First-principles data

We ran revPBE on Ba₂SnTiO₆ [#25] and found that its calculated smallest direct gap is 1.978 eV.

We ran LDA (VWN) on ordered Mg₀.₂₅Zn₀.₇₅S [#156] (-3.6% strain applied along the [0001] axis) and found that its calculated smallest direct gap is 2.154 eV. In the lab, Mg0.25Zn0.75S (alloy, P63mc) shows a band gap of 3.95 eV (film, 300 K, optical transmission).

We ran GLLB-SC on hexagonal ZnSe ((0001)-plane biaxial strain: -2%) and found that its calculated smallest direct gap is 2.147 eV. Measurements on unstrained ZnSe (wurtzite, P63mc) find a band gap of 2.8 eV (300 K, direct).

We ran r2SCAN on MgZn₅O₆ [#146] and found that its calculated smallest direct gap is 1.652 eV.

When Ga2AlAs3 [I-4m2] is calculated with GW (G0W0@PBE), the calculated smallest direct gap is 1.406 eV.

We ran GW (G0W0@PBE) on LiI [Fm-3m] and found that its calculated smallest direct gap is 6.076 eV. When it is measured, the band gap is 6.1 eV (NaCl structure).

We ran HSE06@PBE on ordered Mg₀.₅Zn₀.₅GeO₃ [#146] ((0001)-plane biaxial strain: +1%) and found that its calculated smallest direct gap is 4.812 eV.

When B1 RbCl (keeping the KCl lattice) is calculated with GW (G0W0@LDA), the calculated smallest direct gap is 8.041 eV. When unstrained RbCl (Fm-3m) is measured, the band gap is 8.3 eV.

When ordered In₀.₅Ga₀.₅P₀.₅As₀.₅ [#6] ((100)-plane biaxial strain: +2.4%) is calculated with LDA, the calculated smallest direct gap is 0.267 eV.

We ran PBEsol0 on SrPbTi₂O₆ [#123] and found that its calculated smallest direct gap is 4.088 eV.

We ran HSE06@PBE on Zn₆SeSTe₄ [#143] and found that its calculated smallest direct gap is 1.595 eV.

We ran rev-vdW-DF2 on SrIn₂SbP [#186] (+1% strain applied along the [0001] axis) (remark: doubtful: the gap is so narrow that the bands may be crossed or inverted) and found that its calculated smallest direct gap is 0.271 eV.

When Al₃BN₄ [#6] is calculated with HSE06@PBE, the calculated smallest direct gap is 5.525 eV.

When beta-cristobalite SiO2 [I-42d] is calculated with GW (G0W0@PBE), the calculated smallest direct gap is 8.764 eV. In experiments on SiO2 (P42/mnm), the optical gap is 8.75 eV (single crystal, 290 K, optical absorption threshold).

We ran GW (G0W0@PBE) on CO₂ [#180] (external pressure of 3 GPa) and found that its calculated smallest direct gap is 9.459 eV.

When ordered Sn₀.₂₅Si₀.₇₅O₂ [#5] ((001)-plane biaxial strain: +2%) is calculated with HSE06@PBE, the calculated smallest direct gap is 5.328 eV.

When AlB₃N₄ [#115] ((110)-plane biaxial strain: -1.5%) is calculated with GFN1-xTB (tight binding), the calculated smallest direct gap is 2.453 eV.

When a 2D slab of GeSe (+4.8% uniaxial strain along the shortest lattice vector) is calculated with HSEsol (remark: doubtful: the k-points may have missed a band edge, or a crossing of bands), the calculated smallest direct gap is 1.324 eV.

We ran GW (G0W0@PBE) on cubic perovskite CaSnO3 [Pm-3m] (at 10 GPa) and found that its calculated smallest direct gap is 5.326 eV.

We ran rev-vdW-DF2 on GeSb₂SeTe₃ [#8] ((010)-plane biaxial strain: -2%) (remark: doubtful: the gap is so narrow that the bands may be crossed or inverted) and found that its calculated smallest direct gap is 0.082 eV.

We ran LDA (VWN) on BN [Fmm2] (+1.2% biaxial strain in the (010) plane) and found that its calculated smallest direct gap is 4.277 eV. As measured, BN (hexagonal (layered), P63/mmc) has a smallest direct gap of 6.42 eV (film, 300 K, photocurrent excitation spectroscopy).

We ran r2SCAN on ordered Cd₀.₅Hg₀.₅Te [#115] and found that its calculated smallest direct gap is 0.333 eV.

When Ba₂HgH₆ [#139] is calculated with PBEsol (remark: doubtful: the gap is so narrow that the bands may be crossed or inverted), the calculated smallest direct gap is 1.246 eV.

When TiO₂-II [#60] is calculated with r2SCAN, the calculated smallest direct gap is 3.242 eV. Measurements on TiO2 (anatase, I41/amd) find a smallest direct gap of 3.98 eV (experiment quoted from earlier work).

When a sheet of InGaTe2 is calculated with HSE06, the calculated smallest direct gap is 2.168 eV.

We ran PBE+D3(BJ) on ordered SnS₁.₅Se₀.₅ [#156] ((0001)-plane biaxial strain: +1.5%) and found that its calculated smallest direct gap is 0.942 eV.

When ZnGeO₃ [#12] is calculated with HSEsol, the calculated smallest direct gap is 3.008 eV.

We ran PBE on a 2D slab of ordered AsSbS₀.₅Te₂.₅ and found that its calculated smallest direct gap is 0.508 eV.

We ran PBEsol on BaFe₂S₄ [#182] and found that its calculated smallest direct gap is 0.445 eV.

When ordered In₀.₄Ga₀.₆P₀.₄As₀.₆ [#8] ((010)-plane biaxial strain: +0.5%) is calculated with HSE06@PBE, the calculated smallest direct gap is 1.125 eV.

We ran HSE06 on ordered Li₂Zr₀.₅Ti₀.₅SiO₅ [#99] ((001)-plane biaxial strain: +1.2%) and found that its calculated smallest direct gap is 5.265 eV.

When Li₂CdSiSe₄ [#82] is calculated with HSE06@PBE, the calculated smallest direct gap is 3.410 eV.